rock salt NbN was studied in PBEsol, where its elastic tensor component C44 equals 91.13 GPa, its VRH Poisson's ratio equals 0.306, its isotropic aggregate VP equals 7.944 km s⁻¹, its isotropic aggregate VS equals 4.198 km s⁻¹ and its Debye temperature (elastic) equals 638.2 K. In the lab, NbN (Fm-3m) shows a C44 of 117 GPa (295 K, neutron scattering), a Poisson's ratio of 0.26 (sound velocity) and a Debye temperature of 363 K (calorimetric, heat capacity). In the lab, NbN (hexagonal epsilon-NbN, P63/mmc) shows a longitudinal speed of sound of 8.77 km/s (ceramic, 300 K, ultrasonic interferometry) and a transverse speed of sound of 4.91 km/s (ceramic, 300 K, ultrasonic interferometry).
Within MACE-MPA-0 (machine-learned potential), VNbN2 [P3m1] (remark: doubtful: it relaxed to a cell whose proportions differ from the given one's by over 8%) is found to have an elastic tensor component C44 of 40.45 GPa, a VRH Poisson's ratio of 0.403, an isotropic aggregate VP of 6.133 km s⁻¹, an isotropic aggregate VS of 2.475 km s⁻¹ and a Debye temperature (elastic) of 365.8 K.
Hf2Ti3C5 [R-3m] was studied in PET-MAD-S 1.6 (machine-learned potential), where its elastic tensor component C44 equals 182.9 GPa, its VRH Poisson's ratio equals 0.188, its isotropic aggregate VP equals 7.454 km s⁻¹, its isotropic aggregate VS equals 4.621 km s⁻¹ and its Debye temperature (elastic) equals 678.9 K.
In4PAs3 [P3m1] was studied in PBE (remark: doubtful), where its elastic tensor component C44 equals 21.09 GPa, its VRH Poisson's ratio equals 0.300, its empirically estimated Vickers hardness equals 3.582 GPa, its isotropic aggregate VP equals 4.010 km s⁻¹, its isotropic aggregate VS equals 2.143 km s⁻¹ and its Debye temperature (elastic) equals 232.7 K.
Within PET-MAD-S 1.6 (machine-learned potential), Na2Hf3Cl8 [R3m, #160] is found to have an elastic tensor component C44 of 10.03 GPa, a VRH Poisson's ratio of 0.286, an isotropic aggregate VP of 3.525 km s⁻¹, an isotropic aggregate VS of 1.928 km s⁻¹ and a Debye temperature (elastic) of 224.3 K.
Within PET-OMAD-S (machine-learned potential), TaWMoAs3 [P-6m2, #187] is found to have an elastic tensor component C44 of 155.4 GPa.
AuCu3-type LaPd3 was studied in PBEsol, where its elastic tensor component C44 equals 57.97 GPa, its VRH Poisson's ratio equals 0.318, its isotropic aggregate VP equals 4.363 km s⁻¹, its isotropic aggregate VS equals 2.254 km s⁻¹ and its Debye temperature (elastic) equals 286.8 K.
B2Al3As3Sb2 [R3m] was studied in MACE-MPA-0 (machine-learned potential), where its elastic tensor component C44 equals 28.61 GPa.